GGA-PBEsol predicts that LaFe4Al8 [I4/mmm] (NM calculation) has a calculated electronic band gap of 0.0 eV.

HISS predicts that Sc4Bi3S [Cmmm] has a calculated electronic band gap of 0.0 eV.

HSE06 gives Mg2AlSi2 [Immm] (uniaxial strain ε = -0.8% along [010]) a calculated electronic band gap of 0.0 eV.

GGA-PBEsol gives L12 PdCu3 (uniaxial strain ε = -1% along [001]) a calculated electronic band gap of 0.0 eV. Measurements on unstrained PdCu3 (Fm-3m) find a band gap of 0 eV (a metal, no gap).

PBEsol+SOC gives titanium sesquioxide [Ia-3] (using the Mn2O3 cell parameters) a calculated electronic band gap of 0.0 eV. Experimentally, unstrained Ti2O3 (corundum, R-3c) has a band gap of 0.2 eV (298 K).

HSE06 gives CsNpCuS3 [Cmcm] (uniaxial strain ε = +2% along [010]) (remark: doubtful) a calculated electronic band gap of 1.9 eV.

TASK gives InSeI [P3m1] a calculated electronic band gap of 2.4 eV.

LDA predicts that GaB2As2Sb [Imm2] has a calculated electronic band gap of 0.0 eV.

SG4 gives Sn2ZrS3Te3 [P3m1] a calculated electronic band gap of 0.0 eV.

vdW-DF2 predicts that TiTe3 [P4/mmm] (-1% biaxial strain in the (110) plane) has a calculated electronic band gap of 0.0 eV.

RS-DDH predicts that LaYbH2O4 [Pm] ((100)-plane biaxial strain: -2.4%) (remark: 4f levels left out) has a calculated electronic band gap of 6.3 eV.

LDA gives 3R graphite (carbon) (uniaxial strain ε = +1% along [11-20]) a calculated electronic band gap of 0.0 eV. When unstrained C (diamond, Fd-3m) is measured, the band gap is 5.47 eV (300 K).

HSE06 predicts that Ag3AuSb4Te4 [P1] (ordered, space group P1) has a calculated electronic band gap of 0.0 eV.

HSE06+D3(BJ) gives Hf3S2Se2Te2 [P3m1] (+1.8% [1-100]/[0001] shear strain) a calculated electronic band gap of 0.0 eV.

HSE06 predicts that Sr2Ir4InGe3 [P-4m2] has a calculated electronic band gap of 0.0 eV.

r²SCAN predicts that Ge3Si3C4 [R3m] (at 2 GPa) has a calculated electronic band gap of 0.0 eV.

HSE06 gives BaScP2O8 [P-3m1] a calculated electronic band gap of 0.0 eV.

optB88-vdW predicts that TaNb2Ni2Al7 [Cm] has a calculated electronic band gap of 0.0 eV.

WC gives CuAlS2 [P42/m] (remark: doubtful: it relaxed to a cell whose proportions differ from the given one's by over 8%) a calculated electronic band gap of 2.4 eV. In experiments on CuAlS2 (chalcopyrite, I-42d), the band gap is 3.5 eV.

HSE12s gives PbCl2-type tin(II) chloride a calculated electronic band gap of 3.4 eV. Measurements on SnCl2 (Pnma) find a band gap of 3.9 eV (300 K, diffuse reflectance).

PBE0@PBE gives CdZnS2 [P3m1] ((0001)-plane biaxial strain: -1%) a calculated electronic band gap of 3.1 eV.

HSE06 gives HfPt2Se5Te [P3m1] (-0.75% biaxial strain in the (0001) plane) a calculated electronic band gap of 0.0 eV.

optB88-vdW gives Pd5AgSe [P4/mmm] a calculated electronic band gap of 0.0 eV.

LDA predicts that nitrosyl bromide [Pnma] has a calculated electronic band gap of 1.1 eV.